MACE-MPA-0 (machine-learned potential) run on cubic Rh4Ti3Al intermetallic (Im-3m, no. 229) (remark: without LO-TO splitting) finished: maximum zone-center phonon frequency (no LO-TO splitting) = 278 1/cm
PET-OMat-S (machine-learned potential) run on trigonal MoSiC2 (P3m1, no. 156) (remark: without LO-TO splitting) finished: maximum zone-center phonon frequency (no LO-TO splitting) = 779 1/cm
PET-OMat-S (machine-learned potential) run on orthorhombic sodium barium silicide (Na2BaSi4) (Ima2, no. 46) (remark: without LO-TO splitting) finished: maximum zone-center phonon frequency (no LO-TO splitting) = 487 1/cm
r²SCAN+D3(BJ) run on rock-salt lithium chloride (Fm-3m, no. 225), -1% equibiaxial strain in (001) (remark: doubtful; without LO-TO splitting) finished: maximum zone-center phonon frequency (no LO-TO splitting) = 292 1/cm; vs measured: LiCl (Fm-3m): highest zone-centre phonon = 201 cm⁻¹ (film, far-infrared transmission)
PET-MAD-S 1.6 (machine-learned potential) run on Si4Ge5C (R3m) (remark: without LO-TO splitting) finished: maximum zone-center phonon frequency (no LO-TO splitting) = 643 1/cm
PET-OMAD-S+D3(BJ) (machine-learned potential) run on Mg3ZnS4 (Pm-3m) (remark: without LO-TO splitting) finished: maximum zone-center phonon frequency (no LO-TO splitting) = 339 1/cm
SevenNet-l3i5 (machine-learned potential) run on PdFePtNi (Pmmm) (remark: without LO-TO splitting) finished: maximum zone-center phonon frequency (no LO-TO splitting) = 206 1/cm
DFT-PBEsol run on Cu3Au-type HfRh3, under 5 GPa (remark: without LO-TO splitting) finished: maximum zone-center phonon frequency (no LO-TO splitting) = 223 1/cm
rigid-ion Morse (force field) run on rhombohedral ordered ZnSn0.5Ge0.5O3 (R3, no. 146) (remark: without LO-TO splitting) finished: maximum zone-center phonon frequency (no LO-TO splitting) = 842 1/cm
PET-MAD-S 1.6+D3(BJ) (machine-learned potential) run on Mo4S3Se4Te (Cm) (remark: without LO-TO splitting) finished: maximum zone-center phonon frequency (no LO-TO splitting) = 420 1/cm
PET-MAD-S 1.6 (machine-learned potential) run on cubic ReO3 (Pm-3m) (remark: without LO-TO splitting) finished: maximum zone-center phonon frequency (no LO-TO splitting) = 703 1/cm
DFT-r2SCAN run on GeTi3O8 (P312) (remark: without LO-TO splitting) finished: maximum zone-center phonon frequency (no LO-TO splitting) = 1034 1/cm